DFT results

r2SCAN predicts that MnTiTe2 (P-3m1) has a largest atomic moment of 4.31 μB, a magnetisation of 0.00 T, a size of the spin polarisation at Fermi level of 0.00 % and a lead of parallel spins over the best other order of -126 meV per magnetic atom.

r2SCAN+rVV10 gives CdMoTe2 (R-3m, rhombohedral) a formation energy of -0.12 eV/atom.

r2SCAN+DMFT at 600 K predicts that vanadium(IV) selenide (Pa-3, cubic) (double counting: following, bands: r2scan, kelvin: 600) has a magnetic ions' share of the states at the poorer edge of the gap by DMFT, taken as 0 if there is no gap or a wide band sets it of 38 %.

r2SCAN gives CrHfSn2 (Immm, orthorhombic) a largest atomic moment of 3.30 μB, a magnetisation of 0.00 T, a size of the spin polarisation at Fermi level of 0.00 % and a lead of parallel spins over the best other order of -46 meV per magnetic atom.

r2SCAN gives AlNi4Si3(0001) (P-6m2, hexagonal) (no spin) a surface energy of 1.42 J/m2.

r2SCAN gives Be2CdO3 (Pca2_1, orthorhombic) a volume of 9.0 Å³/atom.

r2SCAN+rVV10 predicts that As3Co2La (Amm2, orthorhombic) has a volume of 17.7 Å³/atom.

r2SCAN+rVV10 predicts that F8GeIr (P3_121, trigonal) (remark: the magnetic order is undecided) has a magnetic moment of 0.03 μB/atom.

r2SCAN predicts that C6Mn20V3 (I4/mmm, tetragonal) has a density of 7.17 g/cm³, an energy above competing phases of 166 meV/atom, a cohesive energy of 4.29 eV/atom and a states at Fermi level of 0.57 per eV per atom.

r2SCAN gives MnAl3N4 (P3m1) a bulk modulus of 196 GPa.

Experimentally, As (R-3m) has a volume of 21.53 Å³/atom (diffraction). r2SCAN+rVV10 predicts that As (P-3m1) has a volume of 25.2 Å³/atom.

r2SCAN+rVV10 gives F8SbV (P-1, triclinic) a formation energy of -2.81 eV/atom.

r2SCAN gives Al2AuCuGa2 (R-3m, rhombohedral) a formation energy of -0.25 eV/atom.

r2SCAN predicts that MoO6Tl2 (P6_3/mcm, hexagonal) has a density of 8.62 g/cm³, an energy above competing phases of 246 meV/atom and a cohesive energy of 4.10 eV/atom.

r2SCAN predicts that Co4Na3Sn13(110) (Pm-3n, cubic) (no spin) has a work function of 3.18 eV.

r2SCAN gives Sr3YCu8O16 (P-4) a formation energy of -1.57 eV/atom.

r2SCAN predicts that Fe4GeSi3 (R3) has a density of 6.91 g/cm³, an energy above competing phases of 70 meV/atom, a cohesive energy of 4.72 eV/atom and a states at Fermi level of 0.34 per eV per atom.

r2SCAN gives Cu2HfRu5 (P3, trigonal) (no spin) a volume of 14.2 Å³/atom.

r2SCAN gives MnP-type FeAs (Pnma) a magnetic moment of 0.00 μB/atom.

LDA predicts that NiVTe2 (Pmna) has a formation energy of -0.36 eV/atom.

PBEsol+DMFT at 600 K with a fixed double counting, paramagnetic gives Fe2CoRhAl4 (R-3m) (double counting: fixed, bands: pbesol, kelvin: 600) a paramagnet's gap by DMFT of 0.0 eV, a mass enhancement by DMFT of 1.45, an electronic heat capacity coefficient γ by DMFT, per formula unit of 15.2 mJ/(mol K²), a paramagnet's largest lasting local moment along one axis by DMFT of 0.37 μB and a largest instantaneous local moment along one axis by DMFT of 1.65 μB.

r2SCAN gives Ni2Si2YZr (P-6m2, hexagonal) a resistivity at 300 K of a square wire 8 nm wide in r2SCAN of 39.5 μΩ cm.

r2SCAN predicts that AgCuO2Pd (P-1, triclinic) has a calculated band gap of 0.00 eV.

r2SCAN+U+rVV10 gives FeHMnO3 (Pnma, orthorhombic) a density of 4.59 g/cm³ and an energy above competing phases of 42 meV/atom.